First-principles data

According to PBEsol, Cd2SSe [P4/mmm] has a density of states N(E) averaged over approximately EF ± 0.2 eV of 0.124 states/eV per atom. According to PBEsol, Ga-II [I-43d] has a V/N of 18 Å³/atom. Experimentally, Ga (Cmcm) has a volume of 18.63 Å³/atom (220 K, diffraction). According to PBE, LaY [P-6m2] (at 4 GPa) (remark: without LO-TO splitting) has a highest optical phonon frequency at Γ of 111 cm⁻¹. According to r2SCAN, Zn2SSe [P3m1] (-1.2% (0001) biaxial strain) has a direction-averaged hole mass mh (harmonic mean) of 0.430 m0, a strain energy of 3.034 meV atom⁻¹ and a mean biaxial stress (tension positive) of -1.877 GPa. According to PET-MAD-S 1.6 (machine-learned potential), In2AlAs2Sb [P3m1] has a G_VRH of 25.36 GPa, a VRH-averaged elastic modulus E of 65.81 GPa, a C11 of 89.28 GPa, a C12 of 36.55 GPa, a C13 of 32.45 GPa and a C33 of 107.6 GPa. At the LDA level, an ultrathin sheet of GaTe shows an electron affinity (EA) of 4.0 eV. According to PBE, Ga2AlP3 [P3m1] has a V/N of 21 Å³/atom. According to PBEsol, CsCl-type RbBr [Pm-3m] (+2.25% uniaxial strain along [110], other dimensions held) (remark: without LO-TO splitting) has a highest optical phonon frequency at Γ of 76 cm⁻¹. Experiment gives RbBr (Fm-3m) a highest zone-centre phonon of 88 cm⁻¹ (film, far-infrared transmission). According to PBEsol, VSe [Fm-3m] (initialized in the R-3m phase) (remark: not the ground state) has a V/N of 18 Å³/atom. As measured, VSe (P63/mmc) has a volume of 16.59 Å³/atom (diffraction). At the LDA level, SnSi7C8 [Cm] (remark: doubtful) shows a conduction-band effective mass of 0.35 m0. According to MACE-MPA-0 (machine-learned potential), MgCaAsI [Pmm2] (+1.5% (001) biaxial strain) has a strain energy of 1.575 meV atom⁻¹ and a mean biaxial stress (tension positive) of 0.446 GPa. At the PBEsol level, ErK3I6 [Fm-3m] shows a density of states N(E) averaged over approximately EF ± 0.2 eV of 0.940 states/eV per atom, a spin polarisation in the vicinity of the Fermi level of -91.95 % and a largest local magnetic moment (spin contribution) of 2.674 Bohr magnetons. According to LDA, Ge9Sn2Si [Cm] (+1.5% strain applied along the [001] axis) has a calculated VBM–CBM gap of 0.0 eV. At the PBE level, HfTi3Si4 [Pm] (Pm order with 40% unlike pairs) shows a density of states N(E) averaged over approximately EF ± 0.4 eV of 0.402 states/eV per atom and an energy difference ΔE with respect to the P21/m ordered configuration of 0.030 meV atom⁻¹. At the SevenNet-l3i5 (machine-learned potential) level, ZrAu2CaS4 [Pc] shows a V/N of 24 Å³/atom. At the LAK level, rock-salt TiC shows a density of states N(E) averaged over approximately EF ± 0.2 eV of 0.120 states/eV per atom.